First-principles data

AM05 run on tetragonal Al7P2As2Sb3 (space group I-4m2) finished: hole eff. mass (directional harmonic avg.) = 0.234 mₑ
HSE run on ZnP2 (space group Pna21) finished: lowest zone-center optical phonon frequency (negative if imaginary) = 86.74 1/cm
PET-OMat-S (machine-learned potential) run on hcp cadmium, under an applied pressure of 3 GPa (remark: doubtful: it relaxed to a cell whose proportions differ from the given one's by over 8%) finished: volume per atom = 21 A^3/atom; vs experiment: Cd (P63/mmc) at ambient pressure: volume = 21.59 Å³/atom (diffraction)
HSE run on tetragonal InGaAl2Sb4 (space group I-4) (remark: without LO-TO splitting) finished: top zone-centre optical mode = 324 1/cm
r²SCAN run on trigonal W2Mo4C5Si (space group P3m1) finished: average DOS within approximately ±0.4 eV of the Fermi level = 0.321 states/eV per atom
WC run on SrCdSn (space group P63mc) finished: volume per atom = 28 A^3/atom
DFT-LDA run on InAlAsBi (space group P2221) finished: lowest zone-center optical phonon frequency (negative if imaginary) = 26.89 1/cm
HSE run on orthorhombic Ga2AlNP2 (space group Imm2), (001) plane strained biaxially by -3% finished: theoretical minimum vertical band gap = 0.875 eV